γ-InSe in R3m, freestanding sheet, 1 monolayer by HSE06@PBE → calculated smallest direct gap 2.364 eV; vs experiment: bulk InSe (rhombohedral, R3m): smallest direct gap 1.35 eV
(100)-oriented Cs<sub>2</sub>PdHgCl<sub>6</sub> surface in I4/mmm, film 3.7 angstroms in thickness by HSE06 → calculated smallest direct gap 2.953 eV
(11-20)-oriented Pb<sub>4</sub>SnSe<sub>4</sub>Te surface in R-3m, film 8.7 angstroms in thickness by AM05 → calculated smallest direct gap 1.030 eV; vs experiment: bulk Pb4SnSe4Te (alloy, Fm-3m): band gap 0.14 eV (300 K, handbook value)
(001)-oriented CsPO<sub>2</sub>H<sub>2</sub> surface in Pnma, film 11.9 angstroms in thickness by PBEsol → calculated smallest direct gap 4.818 eV
InTaO<sub>4</sub> in C2/m by HSEsol → calculated smallest direct gap 5.652 eV
(010)-oriented MgCdHgTe<sub>3</sub> surface in Cm, film 6.9 angstroms in thickness by HSEsol → calculated smallest direct gap 2.205 eV
(11-20)-oriented CsGeBiBr<sub>6</sub> surface in P312, film 3.6 angstroms in thickness by WC → calculated smallest direct gap 2.458 eV
(11-20)-oriented CdS surface in R3m, film 6.2 angstroms in thickness by HSEsol → calculated smallest direct gap 2.779 eV; vs experiment: bulk CdS (wurtzite, P63mc): band gap 2.42 eV (at Γ)